[r²SCAN] ordered Mg0.4Zn0.6S0.2Se0.8 [R3m, No. 160]: V/N = 23.4 Å³ per atom
[GGA-PBEsol] CsErCdTe3 [Cmcm, No. 63], -0.75% uniaxial strain along [001]: V/N = 35.9 Å³ per atom [expt.: unstrained CsErCdTe3 (Cmcm): volume 36.59 Å³/atom (293 K, diffraction)]
[GGA-PBEsol] In2Si2O7 [C2/m], +2% uniaxial strain along [001]: lattice parameter a = 6.601 Å, b-axis length = 8.587 Å, cell parameter along the c axis = 4.826 Å, mass density = 4.952 g/cm3, mean nearest-neighbour distance = 1.726 Å, shortest Si nearest-neighbour distance = 1.622 Å [expt.: In2Si2O7 (C2/m): a = 6.626, b = 8.604, c = 4.707 Å (single crystal, 300 K, single-crystal X-ray diffraction, on the paper's own axes); unstrained In2Si2O7 (C2/m): density 5112 kg/m³, or 5.112 g/cm³]
[WC] ScPtCoCu [Pmmm, No. 47]: density of electronic states g(E) within roughly 0.2 eV on either side of the Fermi level = 0.909 states/eV per atom, ⟨vF⟩ = 2.195 10⁵ m/s, spin polarisation near the Fermi level = -74.26 %, largest single-site spin moment (m_max) = 0.682 μ_B
[GGA-PBEsol] ordered In0.5Al3.5NP3 [Pmm2, No. 25], -1.2% uniaxial strain along [010]: V/N = 17.9 Å³ per atom
[MACE-MPA-0 (machine-learned potential)] BaAl2ZrO6 [I-42m, No. 121] (remark: without LO-TO splitting): ω_max(Γ) = 667 cm-1
[HISS] RhCo3Ni2Pt6 [I4/mmm, No. 139] (remark: doubtful: the cell isn't fully relaxed): computed band gap = 0.00 eV
[r²SCAN] ordered InZrSe1.5S1.5 [Pm, No. 6]: density of electronic states g(E) within roughly 0.2 eV on either side of the Fermi level = 0.506 states/eV per atom